Simulation summary

ordered Ge0.25Si0.75O2 (space group C2) (at 8 gigapascals) was studied in DFT-PBEsol, where its volume per atom equals 11 Å³ per atom.
TiTaGe2Si2 (space group C2) was studied in optB88-vdW (remark: doubtful: the cell isn't fully relaxed), where its volume per atom equals 16 Å³ per atom.
Ga2AlP3 (space group P3m1) (under biaxial strain of +2% in the (0001) plane) was studied in DFT-PBEsol, where its volume per atom equals 21 Å³ per atom.
TiNbMoSi6 (space group P2) (under biaxial strain of +1.5% in the (001) plane) was studied in MACE-MPA-0 (machine-learned potential), where its volume per atom equals 14 Å³ per atom.
Within PET-OMat-S (machine-learned potential), ordered Cs0.5Na0.5Cd4Bi3 (space group Pmmm) (under biaxial strain of -0.75% in the (001) plane) is found to have a volume per atom of 33 Å³ per atom.
TiMoN2 (space group P-3m1) was studied in DFT (r2SCAN), where its volume per atom equals 10 Å³ per atom.
Within DFT (LDA), GeSc2Se4 (space group I-4m2) is found to have a volume per atom of 22 Å³ per atom.
Within Stillinger-Weber (force field), ordered Hg0.5Zn0.5S (space group R3m) (at 6 gigapascals) is found to have a volume per atom of 21 Å³ per atom.
Within DFT (r2SCAN), CuS (space group F-43m) is found to have a volume per atom of 17 Å³ per atom. In experiments on CuS (P63/mmc), the volume is 16.97 Å³/atom (diffraction).
Fe2GaP (space group P21) was studied in DFT-PBE, where its volume per atom equals 12 Å³ per atom.
Within DFT-PBEsol, Mn2SSe (space group R-3m) (+3% biaxial strain in the (0001) plane) is found to have a volume per atom of 18 Å³ per atom.
Within MACE-MPA-0+D3(BJ) (machine-learned potential), ordered Mg2Hf0.5Ti0.5Se4 (space group P2221) is found to have a volume per atom of 24 Å³ per atom.